Computed values

formula & symmetry & system & measured & theory & remark & result \\
\hline
chalcopyrite AgGaS2 & I-42d & (110) surface, 4.1 Å film & - & PET-OMat-S (machine-learned potential) & - & surface energy 0.28 J/m² \\
zirconium & - & slab model of the (112̄0) surface, thickness of about 8 Å, with substitution of the outermost Zr by Hf & - & DFT (PBEsol) & - & calculated E_g 0.00 eV \\
(112̄0)-oriented trigonal H₂Cd₂O₂BrCl surface & P3m1 & film 5.5 angstroms in thickness & - & SevenNet-0+D3(BJ) (machine-learned potential) & - & surface energy 0.49 J/m² \\
rhombohedral GeBi₂Te₄ & R3m & - & - & r²SCAN+rVV10 & doubtful & average electron effective mass 0.13 m_0 \\
orthorhombic Sr₂Ca₂Sb₂O & Imm2 & neutral Sr vacancy (V_{Sr}) (10-fold site), 35-atom cell, chemical potentials of the pure elements & - & MACE-MPA-0 (machine-learned potential) & - & E_form 2.72 eV \\
alpha-ThSi2-type lanthanum disilicide & - & - & - & r²SCAN+SOC & - & density of states within about 0.4 eV of the Fermi energy 0.433 states/eV per atom \\
(001)-oriented rocksalt magnesium sulfide surface & - & film 5.2 angstroms in thickness & - & DFT (PBEsol) & - & ionisation energy 5.81 eV \\
(100)-oriented theta-aluminum oxide surface & C2/m & film 11.6 angstroms in thickness & Al2O3 (phase not stated): mean surface energy = 0.905 J/m² (polycrystal) & DFT (PBE) & - & surface energy 0.60 J/m² \\
In3AlP4 & Amm2 & - & - & DFT-LDA & - & average volume per atom 23.6 Å³/atom \\
tetragonal tin nitride & I4₁/amd & Ga replacing Sn (Ga_{Sn}) (4-fold site), sublattice concentration 1/12 & - & DFT-LDA & - & total magnetic moment per cell 0.997 Bohr magnetons; maximum site-projected spin moment 0.085 Bohr magnetons \\
germanium phosphide & - & neutral Ge antisite on the P site (Ge_{P}) (site 3 of 3) in a sheet, 36-atom simulation cell, Ge-rich chemical potentials & - & DFT (PBEsol) & doubtful: it includes the strain energy of another functional's geometry & E_form 1.41 eV \\
β-molybdenum diboride & - & - & a = 3.012, c = 20.94 Å (powder XRD), density = 7.12 g/cm³ (rhomb) & DFT (PBE) & - & cell length a 3.015 angstrom; cell length c 20.97 angstrom; mass density 7.095 g cm⁻³; average distance from each atom to its closest neighbor 1.935 angstrom; separation of the closest pair of atoms 1.742 angstrom \\
(112̄0)-oriented trigonal NbWCN surface & P3m1 & film 7.4 angstroms in thickness & - & DFT (PBE) & - & surface energy 3.18 J/m² \\
trigonal Sc₂InGaO₆ & P3̄m1 & neutral Cu interstitial (Cuᵢ), 30-site supercell & - & hybrid DFT (HSE06) & - & calculated largest gap near E_F 1.609 eV; calculated energy of the lowest unoccupied state relative to the highest occupied state 0.000 eV \\
vacancy-ordered double perovskite Cs2WCl6 & Fm-3m & (110) surface, 3.6 Å film & - & vdW-DF-C09 & - & calculated E_g 0.00 eV \\
(001)-oriented cubic zirconium oxysulfide surface & P2₁3 & film 5.7 angstroms in thickness & - & DFT-LDA & - & ionisation energy 5.76 eV \\
hexagonal tungsten disulfide & P6₃/mmc & two-dimensional (2D) nanosheet, 3-layer slab & WS2 (P63/mmc): optical gap = 2.01 eV (nanostructure, 1 layer, photoluminescence) & hybrid DFT (HSE06) & - & calculated E_g 1.72 eV \\
SnSiC2 & P63mc & Bi substituting for Sn, 12.5% Bi & - & DFT (PBE) & - & cell length a 3.352 angstrom; cell length c 11.16 angstrom; avg. dopant–NN distance (4 neighbors) 2.288 angstrom; ΔV/V (per-atom volumes) 1.722 % \\
trigonal Si₃CGe₂ & P3m1 & neutral C vacancy (V_{C}) (4-fold site), 36-site supercell & - & DFT (PBE) & - & average nearest-neighbor outward relaxation at the defect site -0.202 angstrom; largest displacement of a host atom 1.655 angstrom \\
(010)-oriented orthorhombic tantala surface & Pmmn & film 19.7 angstroms in thickness & Ta2O5 (phase not stated): electron affinity = 3.2 eV & DFT-LDA & - & electron affinity χ 5.05 eV \\
Ru2CoCuAl2 & Cmmm & (100) surface, 6.2 Å film & - & DFT (PBE) & - & work function 4.69 eV \\
trigonal InAl₂P₂As & P3m1 & Sn replacing In (Sn_{In}), sublattice concentration 1/4 & - & DFT (PBEsol) & - & cell length a 4.010 angstrom; cell length c 9.870 angstrom; avg. dopant–NN distance (4 neighbors) 2.555 angstrom; ΔV/V (per-atom volumes) 0.255 % \\
Te & - & (0001) film, about 8 Å thick, with Se for the outermost Te & - & DFT (PBE) & - & calculated E_g 0.00 eV \\
A15 Mo3Si & Pm-3n & - & a = 4.89 Å (cubic) & DFT (r2SCAN) & - & cell length a 4.891 angstrom \\
rhombohedral CdHfCl₆ & R3 & two-dimensional (2D) nanosheet, 3-layer slab & - & DFT (PBE) & doubtful: the reference from which the result counts may be unsound & ionisation energy 8.04 eV \\
alpha-cristobalite SiO2 & P43212 & (001) surface, 5.3 Å film & SiO2 (amorphous): electron affinity = 0.9 eV (298 K) & DFT (PBEsol) & - & electron affinity χ 4.36 eV \\
(112̄0)-oriented trigonal InAl₂Sb₃ surface & P3m1 & film 9.0 angstroms in thickness & - & DFT (PBE) & - & electron affinity χ 3.94 eV \\
(110)-oriented zincblende indium antimonide surface & - & film 4.6 angstroms in thickness & - & DFT (PBEsol) & - & surface energy 0.38 J/m² \\
A15 Ti₃Ir & - & Hg replacing Ir (Hg_{Ir}), sublattice concentration 1/8 & - & DFT (PBEsol) & doubtful: it includes the strain energy of another functional's geometry & substitutional energy 1.44 eV \\
molybdenum disilicide & - & slab model of the (001) surface, thickness of about 8 Å, with substitution of the outermost Si by Al & - & DFT (PBE) & doubtful & density of states within about 0.2 eV of the Fermi energy 0.716 states/eV per atom \\
CuAu-type copper gallium diselenide & - & - & - & r²SCAN+rVV10 & - & G_H 31.45 GPa; E_VRH 82.59 GPa; elastic tensor component C11 123.8 GPa; elastic tensor component C12 36.38 GPa; elastic tensor component C13 60.50 GPa; elastic tensor component C33 100.3 GPa \\
LaRu2Si2 & I4/mmm & (100) surface, 6.3 Å film & - & DFT (r2SCAN) & doubtful: it includes the strain energy of another functional's geometry & surface energy 2.12 J/m² \\